Computed values

* WZ aluminum arsenide, at 3 GPa: GGA-PBEsol lowest optical phonon at the zone centre (negative if imaginary) 61.70 cm⁻¹, mean lattice thermal conductivity at 300 K 54.84 W/(m K), lattice thermal conductivity across the c axis at 300 K 53.70 W/(m K), lattice thermal conductivity along the c axis at 300 K 57.14 W/(m K), mean lattice thermal conductivity at 300 K with a single isotope of each element 54.84 W/(m K) [observed: AlAs (F-43m) at ambient pressure: thermal conductivity = 0.91 W/(cm K); AlAs (zincblende, F-43m) at ambient pressure: thermal conductivity = 0.8 W/(cm K), thermal conductivity = 0.91 W/(cm K) (300 K)]
* tetragonal MgK2SiS4 (I-42m, tetragonal): DD-r2SCANH theoretical smallest direct gap 6.088 eV
* monoclinic zinc metaborate (C2/c, monoclinic): PET-OMat-S (machine-learned potential) bulk modulus 85 GPa
* orthorhombic Na3HF2 (Immm, orthorhombic), [001] axis strained uniaxially by +1.6%: HSE theoretical band gap 5.76 eV
* stannite Cu2HgSiTe4 (I-42m): revTPSS (remark: doubtful: it includes the strain energy of another functional's geometry) energy of formation -0.02 eV per atom
* TaIrRhIn (I-4m2): r2SCAN-L volume 16.4 Å³ per atom
* tetragonal CdRbAs (P4/nmm, tetragonal), in the unit cell of KCdAs: HSE theoretical smallest direct gap 1.226 eV
* cubic copper(I) tetracyanoborate (P-43m, cubic), [001] axis strained uniaxially by -3%: MACE-MPA-0 (machine-learned potential) lowest optical phonon at the zone centre (negative if imaginary) 101.4 cm⁻¹
* monoclinic TlAuI3Br (Cc, monoclinic): r2SCAN+rVV10 highest zone-centre vibration of the computed cell 210.4 cm⁻¹, energy of mixing from AuTlBr4 and AuTlI4 in the C2/m structure 0.751 meV/atom
* orthorhombic LiAuCa (Imm2, orthorhombic), at 4.5 GPa: PET-OMat-S (machine-learned potential) lowest optical phonon at the zone centre (negative if imaginary) 58.63 cm⁻¹
* tetragonal AlInP2 (P-4m2, tetragonal), at 2 GPa: BLYP theoretical band gap 1.31 eV [observed: In0.5Al0.5P (zincblende random alloy, F-43m): smallest direct gap = 2.6 eV (film, low-temperature optical absorption)]
* orthorhombic Al3InN4 (Pmm2, orthorhombic): GGA-PBEsol lowest optical phonon at the zone centre (negative if imaginary) 138.3 cm⁻¹, mean lattice thermal conductivity at 300 K 78.72 W/(m K), mean lattice thermal conductivity at 300 K with a single isotope of each element 79.03 W/(m K)
* MoInO4 (Cmmm): r²SCAN lattice constant a 6.650 Å, lattice constant b 6.785 Å, lattice constant c 3.201 Å, density 6.319 g/cm³, mean distance to the nearest neighbour 1.978 Å
* rhombohedral PbK2GeBr6 (R3, rhombohedral), at 3 GPa: HSE theoretical band gap 2.52 eV
* hexagonal boron triiodide (P6_3/m, hexagonal), at 8 GPa: vdW-DF-C09 volume 26.6 Å³ per atom [observed: BI3 (P63/m) at ambient pressure: volume = 38.96 Å³/atom (diffraction)]
* tetragonal AgSrO2 (P4/mmm, tetragonal), [001] axis strained uniaxially by +1.6%: GGA-PBEsol lowest optical phonon at the zone centre (negative if imaginary) 91.05 cm⁻¹
* RbK2OCl (P4/mbm): r²SCAN lowest optical phonon at the zone centre (negative if imaginary) 29.81 cm⁻¹, mean electronic relative permittivity 2.617, long-wavelength refractive index (mean over directions) 1.618
* TiSi2-type Al2Ru, (100)-plane biaxial strain: -0.5%: HSE theoretical smallest direct gap 1.750 eV, energy relative to the unstrained cell 0.919 meV/atom, mean in-plane stress, positive in tension -2.181 GPa
* trigonal TlMgO6I (P312, trigonal), at 4 GPa: MACE-MPA-0 (machine-learned potential) volume 12.3 Å³ per atom
* orthorhombic Sc4OSe3 (Cmmm, orthorhombic): MACE-MPA-0 (machine-learned potential) shear modulus (Hill average) 47.51 GPa, Young's modulus (Hill average) 118.9 GPa, Poisson's ratio (Hill average) 0.251, longitudinal speed of sound in a polycrystal 5.402 km/s, transverse speed of sound in a polycrystal 3.114 km/s, elastic Debye temperature 390.4 K
* monoclinic Ca2N2F (C2/c, monoclinic): r²SCAN volume 14.8 Å³ per atom
* orthorhombic Al2PSb (Pmc2_1, orthorhombic), [001] axis strained uniaxially by +2.4%: GGA-PBEsol volume 24.8 Å³ per atom
* tetragonal In5P3As2 (I-4m2, tetragonal): PET-OMat-S (machine-learned potential) elastic constant C44 38.20 GPa, Poisson's ratio (Hill average) 0.271, Vickers hardness (empirical estimate) 4.350 GPa, longitudinal speed of sound in a polycrystal 4.330 km/s, transverse speed of sound in a polycrystal 2.425 km/s, elastic Debye temperature 265.6 K
* orthorhombic GaIr2YCa (Imm2, orthorhombic): PET-MAD-S 1.6 (machine-learned potential) lowest optical phonon at the zone centre (negative if imaginary) 84.69 cm⁻¹
* Na2ZnGeTe4 (I-4): r²SCAN density 4.285 g/cm³, mean distance to the nearest neighbour 2.738 Å, lattice constant a 7.206 Å, lattice constant c 10.36 Å, mean distance from the Na site to its 4 nearest neighbours 3.142 Å
* Ba3CaS4 (P4/mmm): DFT-LDA theoretical band gap 1.77 eV
* TiNbRu3Al (Amm2): SCAN (remark: doubtful: it includes the strain energy of another functional's geometry) energy of formation -0.82 eV per atom
* monoclinic PtMo (P2_1/m, monoclinic): MS-PBEl density of states within about 0.2 eV of the Fermi level 0.816 states/eV per atom
* orthorhombic InTi2B2 (Cmmm, orthorhombic): AM05 volume 12.3 Å³ per atom
* epsilon1-Cu3Ge (Pmmn), -1.5% uniaxial strain along [001]: r²SCAN (remark: without LO-TO splitting) top optical phonon 239 cm⁻¹
* orthorhombic MgCaSeS (Amm2, orthorhombic): GGA-PBEsol lowest optical phonon at the zone centre (negative if imaginary) -82.50 cm⁻¹
* tetragonal rubidium tetrafluoromanganate(II) (I4/mmm, tetragonal): GGA-PBEsol (remark: not the ground state) theoretical band gap 1.37 eV